Calculated properties

Re5CN2 [P-6m2] was studied in DFT-r2SCAN, where its magnetic moment equals 0.00 μB per atom.
MoPt₈ [I4/mmm, No. 139] was studied in DFT-r2SCAN, where its magnetic moment equals 0.00 μB per atom.
CsPdSe [P2₁/c, No. 14] was studied in DFT-r2SCAN, where its magnetic moment equals 0.00 μB per atom.
Within DFT-HSE06, Nd2O3 [Ia-3] (remark: 4f moments left out) is found to have a magnetic moment of 0.00 μB per atom.
Ba₄As₂Br [R-3m, No. 166] was studied in r²SCAN+rVV10, where its magnetic moment equals 0.00 μB per atom.
Within DFT-r2SCAN, Ti₂OsIr₂Ge₂ [I-42d, No. 122] is found to have a magnetic moment of 0.00 μB per atom.
BiAl₃Te₆ [C2/m, No. 12] was studied in r²SCAN+rVV10, where its magnetic moment equals 0.00 μB per atom.
Within DFT-r2SCAN, AgCu2NbTe4 [P-42m] is found to have a magnetic moment of 0.00 μB per atom.
Within DFT-r2SCAN, Ti₂Mn₃Ge [P6₃/mmc, No. 194] (remark: the magnetic order is undecided) is found to have a magnetic moment of 0.18 μB per atom.
gallium(II) oxide (GaO) [Pnnm, No. 58] was studied in DFT-HSE06, where its magnetic moment equals 0.00 μB per atom.
Within DFT-r2SCAN, LiNb₆N₃S₆ [P-31m, No. 162] is found to have a magnetic moment of 0.00 μB per atom.
Within DFT-HSE06, corundum-type diindium trioxide [R-3c, No. 167] is found to have a magnetic moment of 0.00 μB per atom.
Within DFT-r2SCAN, TbNi₄B [P6/mmm, No. 191] (remark: 4f moments left out) is found to have a magnetic moment of 0.00 μB per atom. Measurements on TbNi4B (P6/mmm) find a saturation moment per atom of 1.05 μB (polycrystal, magnetization).
AgZr₆P₃S₆ [P-31m, No. 162] was studied in DFT-r2SCAN, where its magnetic moment equals 0.00 μB per atom.
Within DFT-r2SCAN, Sr₂Pt₈As [Amm2, No. 38] is found to have a magnetic moment of 0.00 μB per atom.
Within r²SCAN+rVV10, BaPbS₂ [C2/c, No. 15] is found to have a magnetic moment of 0.00 μB per atom.
CdAl₃Sb₃Te [Pmm2, No. 25] was studied in DFT-r2SCAN, where its magnetic moment equals 0.00 μB per atom.
Within DFT-HSE06, LiScTi₂N₄ [C2/m, No. 12] is found to have a magnetic moment of 0.00 μB per atom.
TlAlAs₂S₅ [P1, No. 1] was studied in DFT-r2SCAN, where its magnetic moment equals 0.00 μB per atom.
Within DFT-r2SCAN, Sr2Cd(PO4)2 [R3] is found to have a magnetic moment of 0.00 μB per atom.
Within r²SCAN+U+rVV10, NaNi₂AlO₆ [P2/m, No. 10] is found to have a magnetic moment of 0.00 μB per atom.
Within DFT-r2SCAN, Sn₄V₁₆O₄₇Se [P1, No. 1] is found to have a magnetic moment of 0.00 μB per atom.
Within DFT-r2SCAN, LiBa₃LuSi₂N₆ [Cc, No. 9] is found to have a magnetic moment of 0.00 μB per atom.
Ba₃Pt₂ [R-3, No. 148] was studied in r²SCAN+rVV10, where its magnetic moment equals 0.00 μB per atom.
Re₃Ir [P6₃/mmc, No. 194] was studied in DFT-r2SCAN, where its magnetic moment equals 0.00 μB per atom.
Within DFT-HSE06, Al₂V₄O₉ [P-3c1, No. 165] (remark: the magnetic order is undecided) is found to have a magnetic moment of 0.00 μB per atom.
Ag₈In₈SbTe₇S₇I [P1, No. 1] was studied in HSEsol, where its magnetic moment equals 0.00 μB per atom.
MgBePtO4 [Pnma] was studied in DFT-r2SCAN, where its magnetic moment equals 0.00 μB per atom.
Cs₂Mg₂(NH₂)Br₅ [Amm2, No. 38] was studied in r²SCAN+rVV10, where its magnetic moment equals 0.00 μB per atom.
Within DFT-HSE06, Ca₃BeV₁₂O₃₂ [Cm, No. 8] (remark: the magnetic order is undecided) is found to have a magnetic moment of 0.08 μB per atom.
Within DFT-r2SCAN, Zn₂BeWN₄ [I-4, No. 82] is found to have a magnetic moment of 0.00 μB per atom.
Within DFT-r2SCAN, CaInGe₂Te₄ [R-3m, No. 166] is found to have a magnetic moment of 0.00 μB per atom.